Simulation summary

Q: What does r2SCAN+U+rVV10 give for Cu₃Cs₂O₄ (C2/m) (remark: the magnetic order is undecided)?
A: The largest atomic moment is 0.63 μB, the magnetisation is 0.07 T and the size of the spin polarisation at Fermi level is 55 %.

Q: What does r2SCAN+U+rVV10 give for Ni₃NaO₆ (C2/m) (remark: the magnetic order is undecided)?
A: The largest atomic moment is 0.92 μB, the magnetisation is 0.10 T and the lead of parallel spins over the best other order is 0.0 meV per magnetic atom.

Q: What does r2SCAN give for AuPd₈Sr₇F₄₈ (P1̄) (remark: the magnetic order is undecided)?
A: The largest atomic moment is 0.54 μB and the magnetisation is 0.01 T.

Q: What does HSE06 give for PbMn3InAl7Te16 (P1)?
A: The largest atomic moment is 4.52 μB and the magnetisation is 0.00 T.

Q: What does r2SCAN give for spinel V₂AlO₄ (Fd3̄m) (remark: the magnetic order is undecided)?
A: The largest atomic moment is 1.77 μB, the magnetisation is 0.00 T and the size of the spin polarisation at Fermi level is 0.00 %.

Q: What does r2SCAN give for NiMn₄Sb₄ (P6₃/mmc)?
A: The largest atomic moment is 3.92 μB, the magnetisation is 0.98 T, the size of the spin polarisation at Fermi level is 10 % and the lead of parallel spins over the best other order is 80 meV per magnetic atom.

Q: What does r2SCAN give for Ti₂Y₂Ge₂N (I4/mmm)?
A: The largest atomic moment is 0.51 μB, the magnetisation is 0.12 T, the size of the spin polarisation at Fermi level is 1 % and the lead of parallel spins over the best other order is 23.3 meV per magnetic atom.

Q: What does r2SCAN give for Lu2Co2I (P63/mmc)?
A: The largest atomic moment is 1.63 μB, the magnetisation is 0.30 T, the size of the spin polarisation at Fermi level is 21 % and the lead of parallel spins over the best other order is 7 meV per magnetic atom.

Task: estimate the r2SCAN result for CsNb5W4Si18N36 (Cm) (remark: the magnetic order is undecided).
Answer: largest atomic moment 0.19 μB, magnetisation 0.02 T, size of the spin polarisation at Fermi level 17 % and lead of parallel spins over the best other order 0.0 meV per magnetic atom

Q: What does r2SCAN give for Pt₅Ni₈Co₂ (C2/m)?
A: The largest atomic moment is 2.09 μB, the magnetisation is 0.75 T, the size of the spin polarisation at Fermi level is 66 % and the lead of parallel spins over the best other order is 19 meV per magnetic atom.

Q: What does r2SCAN give for Fe₂CaAsN (Cmcm)?
A: The largest atomic moment is 2.48 μB, the magnetisation is 0.00 T, the size of the spin polarisation at Fermi level is 0.00 % and the lead of parallel spins over the best other order is -365 meV per magnetic atom.

Q: What does r2SCAN give for FeBaO₄ (Pnma)?
A: The largest atomic moment is 1.27 μB, the magnetisation is 0.00 T and the lead of parallel spins over the best other order is -7 meV per magnetic atom.

Task: estimate the r2SCAN result for Mn₈Si₂B₃ (Pmmn) (remark: the magnetic order is undecided).
Answer: largest atomic moment 3.16 μB, magnetisation 0.00 T, size of the spin polarisation at Fermi level 0.00 % and lead of parallel spins over the best other order -3 meV per magnetic atom

Task: estimate the r2SCAN result for Pt₄Mn (Cmmm).
Answer: largest atomic moment 4.09 μB, magnetisation 0.77 T, size of the spin polarisation at Fermi level 23 % and lead of parallel spins over the best other order 10.8 meV per magnetic atom

Task: estimate the r2SCAN result for Cr₃BO₆ (Pnma) (remark: the magnetic order is undecided).
Answer: largest atomic moment 2.31 μB, magnetisation 0.00 T and lead of parallel spins over the best other order -36 meV per magnetic atom

Q: What does r2SCAN+U+rVV10 give for Ni₄CaO₈ (P6₃/mmc)?
A: The largest atomic moment is 1.68 μB, the magnetisation is 0.00 T and the lead of parallel spins over the best other order is -2 meV per magnetic atom.

Q: What does r2SCAN+U give for V₁₅KF₄₈ (P1̄) (remark: the magnetic order is undecided)?
A: The largest atomic moment is 1.55 μB.

Task: estimate the r2SCAN result for Au₂Mn₂OS₃ (P3m1) (remark: the magnetic order is undecided).
Answer: largest atomic moment 3.73 μB, magnetisation 0.00 T, size of the spin polarisation at Fermi level 0.00 % and lead of parallel spins over the best other order -2 meV per magnetic atom

Q: What does r2SCAN+rVV10 give for Hf₈FeBe₇Cs₂Te₈ (P1)?
A: The largest atomic moment is 1.35 μB, the magnetisation is 0.00 T, the size of the spin polarisation at Fermi level is 0.00 % and the lead of parallel spins over the best other order is -14 meV per magnetic atom.

Q: What does r2SCAN give for RuCoSr₂O₆ (P4/mbm)?
A: The largest atomic moment is 2.42 μB, the magnetisation is 0.59 T, the size of the spin polarisation at Fermi level is 51 % and the lead of parallel spins over the best other order is 17 meV per magnetic atom.

Task: estimate the r2SCAN result for InNi₃N (P6₃/mmc) (remark: the magnetic order is undecided).
Answer: largest atomic moment 0.05 μB, magnetisation 0.03 T, size of the spin polarisation at Fermi level 4 % and lead of parallel spins over the best other order 0.0 meV per magnetic atom

Q: What does r2SCAN+U give for Sc₄Cu₃Ba₃O₁₂ (I4/mcm) (remark: the magnetic order is undecided)?
A: The largest atomic moment is 0.62 μB, the magnetisation is 0.12 T and the lead of parallel spins over the best other order is 0.0 meV per magnetic atom.
In experiments on it, the ordered moment is 1 μB (tetragonal perovskite-derived 334 phase, powder, for Cu, 2 K, isothermal magnetization).

Q: What does r2SCAN+rVV10 give for ReW₁₈S₃₅ (P3m1)?
A: The largest atomic moment is 2.20 μB, the magnetisation is 0.00 T and the lead of parallel spins over the best other order is -1 meV per magnetic atom.

Task: estimate the r2SCAN result for V₃NiO₆ (R3̄).
Answer: largest atomic moment 1.52 μB, magnetisation 0.36 T, size of the spin polarisation at Fermi level 100 % and lead of parallel spins over the best other order -65 meV per magnetic atom